{"compound": "YNbO4", "space_group": "Cmmm", "method": "HSE06@PBE", "theoretical electronic band gap [eV]": 4.29, "experiment": "YNbO4 (monoclinic fergusonite, C2/c): band gap 4.55 eV (powder, UV-vis diffuse reflectance)"}
{"compound": "RhCuAl4", "space_group": "P4/mmm", "system": "P = 6 GPa", "method": "LDA", "theoretical electronic band gap [eV]": 0.00}
{"compound": "HfTiO4", "space_group": "R-3m", "method": "HSE06", "theoretical electronic band gap [eV]": 2.99, "experiment": "HfTiO4 (orthorhombic, Pbcn): optical gap 3.42 eV (film, annealed, indirect allowed transition, XPS Hf:Ti 0.38:0.62, optical absorption)"}
{"compound": "TiO2", "space_group": "I41/amd", "system": "in the unit cell of HfO2", "method": "HSE06", "theoretical electronic band gap [eV]": 3.14, "experiment": "unstrained TiO2 (phase not stated): band gap 3.0 eV (bulk)"}
{"compound": "cubic perovskite BaTiO3", "system": "+1.5% biaxial strain parallel to (110), zero out-of-plane strain", "method": "GW (G0W0@LDA)", "theoretical electronic band gap [eV]": 2.97, "experiment": "unstrained BaTiO3 (Pm-3m): band gap 3.41 eV (thermal gap from high-temperature equilibrium conductivity (above 600 C), conductivity minimum vs PO2)"}
{"compound": "CdPb3O4", "system": "nanosheet, biaxial in-plane strain ε = +1.6%", "method": "LDA (VWN)", "theoretical electronic band gap [eV]": 1.50}
{"compound": "orthorhombic CaCl2", "space_group": "Pnnm", "system": "-2% (100) biaxial strain", "method": "HSE06", "theoretical electronic band gap [eV]": 7.06, "experiment": "unstrained CaCl2 (Pnnm): band gap 10.5 eV (single crystal, XPS and quantum yield)"}
{"compound": "Ru2CoNiPt4", "space_group": "R-3m", "method": "r2SCAN", "theoretical electronic band gap [eV]": 0.00}
{"compound": "Li2VBiO6", "space_group": "R3", "system": "+2% (0001) biaxial strain", "method": "GW (G0W0@PBE)", "theoretical electronic band gap [eV]": 2.26}
{"compound": "TiGeO4", "space_group": "Pnc2", "method": "HSE06", "theoretical electronic band gap [eV]": 4.06}
{"compound": "Sn4S5Se3", "space_group": "P3m1", "system": "+3% (0001) biaxial strain", "method": "PBE+D3(BJ)", "theoretical electronic band gap [eV]": 0.45, "experiment": "unstrained SnS1.25Se0.75 (alloy, P-3m1): optical gap 1.71 eV (300 K, piezoreflectance)"}
{"compound": "BaSrTi2O6", "space_group": "R3m", "system": "+1.5% (0001) biaxial strain", "method": "PW91", "theoretical electronic band gap [eV]": 2.21, "experiment": "Ba0.5Sr0.5TiO3 (alloy, Pm-3m): optical gap 3.96 eV (film)"}
{"compound": "LuTaS2Se2", "system": "nanosheet", "method": "r2SCAN", "remark": "doubtful: the gap is so narrow that the bands may be crossed or inverted", "theoretical electronic band gap [eV]": 0.11}
{"compound": "ScInAl2N4", "space_group": "Pm", "method": "GW (G0W0@PBE)", "theoretical electronic band gap [eV]": 3.17}
{"compound": "Ni6PSn2", "space_group": "P-62m", "method": "PBEsol", "theoretical electronic band gap [eV]": 0.00}
{"compound": "B1 BaS", "method": "HSE06", "theoretical electronic band gap [eV]": 3.15, "experiment": "band gap 4.0 eV"}
{"compound": "InAl7N8", "space_group": "P3m1", "system": "in the unit cell of GaAl7N8", "method": "HSE06@PBE", "theoretical electronic band gap [eV]": 2.62}
{"compound": "ZrPtP2Cl2", "space_group": "Pm", "method": "LAK", "remark": "doubtful: the k-points may have missed a band edge, or a crossing of bands", "theoretical electronic band gap [eV]": 0.31}
{"compound": "Tl2SnF6", "space_group": "P-3m1", "method": "rSCAN", "theoretical electronic band gap [eV]": 4.65}
{"compound": "β-Ge3N4", "system": "+2.4% (0001) biaxial strain", "method": "PW91", "theoretical electronic band gap [eV]": 1.41}
{"compound": "willemite-II Si3N4", "method": "PBE", "theoretical electronic band gap [eV]": 4.14, "experiment": "Si3N4 (amorphous): band gap 5.0 eV (298 K)"}
{"compound": "CsGeI2Br", "space_group": "Pmmm", "method": "GW (G0W0@PBE)", "theoretical electronic band gap [eV]": 2.51}
{"compound": "ScB4Al3N8", "space_group": "Pm", "method": "PBEsol", "theoretical electronic band gap [eV]": 2.27}
{"compound": "WMoO6", "space_group": "Imma", "system": "P = 2 GPa", "method": "optB88-vdW", "remark": "doubtful: the gap is so narrow that the bands may be crossed or inverted", "theoretical electronic band gap [eV]": 0.10}
{"compound": "BeGeP2", "space_group": "I-42d", "system": "+3% uniaxial strain along [001], other dimensions held", "method": "HSE06@PBE", "theoretical electronic band gap [eV]": 1.49}
{"compound": "Al3PAsSb", "space_group": "P3m1", "system": "at 8 GPa", "method": "GW (G0W0@PBE)", "theoretical electronic band gap [eV]": 0.78}
{"compound": "Ir2Ni", "space_group": "P-3m1", "method": "PBEsol", "theoretical electronic band gap [eV]": 0.00}
{"compound": "B2 AlRu", "method": "LDA", "theoretical electronic band gap [eV]": 0.00, "experiment": "band gap 0 eV (metallic, no gap)"}
{"compound": "HfNb2WN4", "space_group": "Pmm2", "system": "+1.5% (001) biaxial strain", "method": "PBE", "theoretical electronic band gap [eV]": 0.00}
{"compound": "Rb2NaSbCl6", "space_group": "Fm-3m", "system": "in the unit cell of Rb2CuSbCl6", "method": "HSEsol", "theoretical electronic band gap [eV]": 3.80}
{"compound": "Sn3Ge5", "space_group": "P3m1", "system": "P = 1 GPa", "method": "PBE", "theoretical electronic band gap [eV]": 0.00}
{"compound": "Ru2NF2Cl", "space_group": "Pmmm", "method": "rSCAN", "theoretical electronic band gap [eV]": 0.00}